{"formula": "orthorhombic mercuric selenide", "sg": "Cmc21, no. 36", "xc": "PBEsol", "volume [Å³ per atom]": 28.9, "observed": "HgSe (F-43m): volume = 28.15 Å³/atom (diffraction)"}
{"formula": "monoclinic HfZr2SeSTe4", "sg": "Cm, no. 8", "xc": "optPBE-vdW", "volume [Å³ per atom]": 30.0}